First-principles data

- NbTaTl2S5O (Pmmm, no. 47), at 2 GPa: PBEsol (remark: doubtful) electronic DOS g(E_F) 0.217 states/eV per atom
- W3Ti3SiGe2 (P-62m, no. 189): PBE electronic DOS g(E_F) 0.885 states/eV per atom
- delta-niobium mononitride: AM05 electronic DOS g(E_F) 0.434 states/eV per atom, avg. Fermi velocity v_F 8.923 10⁵ m/s, structural energy difference relative to the P63/mmc form 167.6 meV atom⁻¹
- VSn2Te3S2Se (P3m1, no. 156): PBE+D3(BJ) electronic DOS g(E_F) 0.643 states/eV per atom, spin polarization near the Fermi level 45.96 %, largest local spin magnetic moment μ_spin 1.440 μ_B
- ordered PtGe0.5Si0.5 (Pmn2_1, no. 31), +2% biaxial strain in the (010) plane: PBEsol electronic DOS g(E_F) 0.247 states/eV per atom, E_strained − E_unstrained 8.800 meV atom⁻¹, mean in-plane stress (negative in compression) 4.220 GPa
- WReS2Se2 (P-6m2, no. 187): rev-vdW-DF2 electronic DOS g(E_F) 0.430 states/eV per atom
- hafnium monosilicide (HfSi) (Pm-3m, no. 221): PBE electronic DOS g(E_F) 1.251 states/eV per atom
- CuBa2Te3 (P-6, no. 174): LAK electronic DOS g(E_F) 1.362 states/eV per atom
- niobium digermanide (NbGe2) (Fddd, no. 70): SCAN electronic DOS g(E_F) 0.381 states/eV per atom
- metallic rhodium (Rh): PBE electronic DOS g(E_F) 1.228 states/eV per atom, avg. Fermi velocity v_F 6.430 10⁵ m/s, arithmetic mean of the Voigt and Reuss shear moduli 150.8 GPa, isotropic Young's modulus in the Voigt–Reuss–Hill (VRH) scheme 377.1 GPa, C11 402.9 GPa, C12 176.0 GPa [experimental value: shear modulus = 147 GPa (fcc), Young's modulus = 373 GPa (mechanical resonance at room temperature), C11 = 413 GPa (single crystal), C12 = 194 GPa (single crystal)]
- ZrCaC4 (P-1, no. 2): PBE+U electronic DOS g(E_F) 0.244 states/eV per atom
- simple cubic antimony, at 0.5 GPa: RPBE electronic DOS g(E_F) 0.496 states/eV per atom, avg. Fermi velocity v_F 15.81 10⁵ m/s